Simulation summary

formula  space group  case  experimental value  functional  volume per atom [Å³/atom]
SiGe$_{4}$C  P3m1  pressurized to 3 GPa  -  HSE06  18.1
CdSnSe  P3m1  -  -  PBEsol  24.9
ZrTiOSe  P-6m2  -  -  MACE-MPA-0 (machine-learned potential)  15.0
Sb2S2Se  R-3m  at 1.5 GPa  -  r²SCAN+rVV10  24.3
magnesium selenide  P3m1  -  -  PET-MAD-S 1.6 (machine-learned potential)  26.4
Hf$_{2}$PdN  R3m  -  -  PBEsol  14.8
Ge$_{4}$SF$_{6}$  R3  pressurized to 4.5 GPa  -  LDA  13.9
Li2CaMgBr4Cl2  P1  +2% uniaxial strain along [010]  -  PBEsol  24.2
Cu$_{6}$TaVSe$_{8}$  P$\bar{4}$m2  -  -  HSE06  23.2
ScCuS$_{2}$  P$\bar{4}$2$_{1}$m  -  ScCuS2 (P3m1): volume 18.40 Å³/atom (diffraction)  optB88-vdW  17.8
LaAgInGa$_{2}$  Imm2  -  -  BLYP  24.7
Ta$_{2}$Nb  P4/nmm  -  -  PET-OMat-S (machine-learned potential)  18.3
NaTl3Br4  Cmmm  -  -  MACE-MPA-0 (machine-learned potential)  36.3
Na$_{2}$TiSe$_{3}$  Imm2  -  -  r2SCAN  30.2
BaB2SiTe6  P1  -  -  PET-MAD-S 1.6 (machine-learned potential)  29.2
SrGeP2O8  C2/m  -  SrGeP2O8 (C2/c): volume 12.17 Å³/atom (293 K, diffraction)  r2SCAN  12.2
NbPt$_{2}$  P6/mmm  pressurized to 12 GPa  NbPt2 (Immm) at ambient pressure: volume 15.60 Å³/atom (diffraction)  vdW-DF-cx  15.2
CaMnS2O8  C2/m  -  -  optB88-vdW  12.8
Pb$_{2}$MgSnTe$_{4}$  R3m  +2% (11$\bar{2}$0) biaxial strain  -  CHGNet 0.3.0 (machine-learned potential)  33.3
Zr$_{2}$TiCu  P4/mmm  -  -  MS1  18.7
Tl2Se  P-3m1  -  -  r2SCAN  33.3
As$_{4}$Se$_{5}$  P2$_{1}$/m  pressurized to 6 GPa  -  MACE-MPA-0+D3(BJ) (machine-learned potential)  22.9
NaIn$_{2}$SbTe$_{2}$  I$\bar{4}$m2  -  -  HSE06  37.5
SrAgCuSi2  F222  -  -  BEEF-vdW  19.4